crystal	symmetry	case	measured	functional	remark	result
tetragonal Pt2CuAl	P4/mmm	under uniaxial strain of +3.6% in the [001] direction, other dimensions fixed	-	GGA-PBEsol	-	minimum optical phonon frequency ω_min at the Γ point (imaginary modes negative) 83.92 cm⁻¹
cubic WO3	Pm-3m	under biaxial strain of +0.75% in the (001) plane	-	GGA-PBE	without LO-TO splitting	highest optical phonon frequency at Γ 546 cm⁻¹
ScZn2Te3F	P-6m2	-	-	GGA-PBEsol	-	unit-cell parameter a 3.930 Å; c lattice constant 10.79 Å; crystallographic density Dx 6.640 g cm⁻³; average nearest-neighbour interatomic distance 2.642 Å
rhombohedral Cd3ZnS3Se	R3m	-	-	PET-OMat-S+D3(BJ) (machine-learned potential)	without LO-TO splitting	highest optical phonon frequency at Γ 287 cm⁻¹
rhombohedral CoAl	R-3m	non-spin-polarized	CoAl (Pm-3m): band gap 0 eV (metallic, no gap)	BLYP	-	computed bandgap 0.00 eV
tetragonal ordered AlAs0.5Sb0.5	P-4m2	[110] axis strained uniaxially by +1%	-	PET-MAD-S 1.6 (machine-learned potential)	-	cell volume per atom 26.2 Å³ per atom
hexagonal TaSiC2	P6_3mc	-	-	GGA-PBE	-	electronic density of states near the Fermi level (within about 0.2 eV) 0.340 states/eV per atom
tetragonal RuNiAl2	P4/mmm	[001] axis strained uniaxially by +0.8%	-	GGA-PBE	-	computed bandgap 0.00 eV
monoclinic ordered MoSe0.25S1.75	Cm	-	-	r²SCAN	doubtful	electron effective mass m* 0.57 m₀
La2Pd2Cd	P4/mbm	-	-	PBE+SOC	doubtful	electronic density of states near the Fermi level (within about 0.2 eV) 0.702 states/eV per atom
monoclinic Ga5AlP6	Cm	under +0.75% shear between [001] and [010]	-	HSE06@PBE	-	computed smallest valence-to-conduction band gap at the same k-point 2.401 eV
monoclinic Hg3S2Se	Cm	-	-	Stillinger-Weber (force field)	-	minimum optical phonon frequency ω_min at the Γ point (imaginary modes negative) 47.92 cm⁻¹
tetragonal Sn2SiGeO8	I-4	-	-	GGA-PBEsol	-	cell volume per atom 10.1 Å³ per atom
4H-ZnS	P63mc	+0.8% biaxial strain in the (0001) plane	-	AM05	-	strain energy 1.114 meV atom⁻¹; mean in-plane normal stress in the tension-positive convention 1.099 GPa
monoclinic HfTaNbN3	P2_1/m	-	-	GGA-PBEsol	-	electronic density of states near the Fermi level (within about 0.4 eV) 0.297 states/eV per atom
hexagonal Al2NP	P-6m2	-	-	PBE+D3	-	electron effective mass m* 0.15 m₀
SrBi2Te4	-	2D slab	-	GGA-PBEsol	-	CBM depth below vacuum 4.45 eV
hexagonal-diamond Ge	-	initial structure: lonsdaleite	Ge (Fd-3m): volume 22.64 Å³/atom (298 K, diffraction)	GGA-PBE	-	cell volume per atom 24.0 Å³ per atom
trigonal EuAl2Si2	P-3m1	-	-	LDA	doubtful	electronic density of states near the Fermi level (within about 0.2 eV) 0.633 states/eV per atom; degree of spin polarisation around EF 74.60 %
hcp Ag	P63/mmc	-1% biaxial strain in the (0001) plane	unstrained Ag (Fm-3m): density 10.5 g/cm³ (pure); unstrained Ag (P63/mmc): a = 2.93, c = 4.79 Å (diffraction)	LDA	-	unit-cell parameter a 2.806 Å; c lattice constant 4.668 Å; crystallographic density Dx 11.26 g cm⁻³; average nearest-neighbour interatomic distance 2.806 Å; shortest Ag–neighbor distance in the first coordination shell 2.806 Å; distance from Ag to its farthest first-shell neighbor 2.841 Å
orthorhombic TiCoNi2Al2	Amm2	-	-	r²SCAN	-	cell volume per atom 12.3 Å³ per atom
orthorhombic TiAlAs	Fdd2	(001) biaxial strain, ε∥ = +3.6%, ε⊥ = 0	-	optB88-vdW	-	computed bandgap 0.00 eV
HfTiS2Se2	P3m1	-	-	optB88-vdW	-	computed bandgap 0.00 eV
GeSn3	P2/m	-	-	LDA	-	mean bond length between the Sn site and its 4 nearest neighbours 2.748 Å
cubic Mg4ReN4	P-43m	under biaxial strain of -1.5% in the (001) plane	-	GGA-PBEsol	-	net magnetization 0.20 μB/atom
trigonal MgCdZn2O4	P3m1	P3m1-type order, 30% pairs of dissimilar atoms	-	GGA-PBEsol	-	cell volume per atom 12.9 Å³ per atom
orthorhombic TiVO4	Pnc2	under biaxial strain of -3.6% in the (100) plane	-	GGA-PBEsol	-	net magnetization 0.17 μB/atom
SrPt2As2	P4/nmm	-1.5% biaxial strain in the (001) plane	-	MACE-MPA-0 (machine-learned potential)	-	strain energy 2.671 meV atom⁻¹; mean in-plane normal stress in the tension-positive convention -1.403 GPa
Cu2PbSnTe4	I-4	-	-	LDA	-	computed bandgap 0.00 eV
monoclinic In2Al8P5Sb5	Cm	-	-	r²SCAN	-	shortest In–neighbor distance in the first coordination shell 2.565 Å; distance from In to its farthest first-shell neighbor 2.793 Å
W3Mo5N8	P-3m1	-1% biaxial strain in the (0001) plane	-	GGA-PBEsol	-	cell volume per atom 9.7 Å³ per atom
MoSSe	-	2D slab	-	GGA-PBE	doubtful	ionization potential (IP) 6.03 eV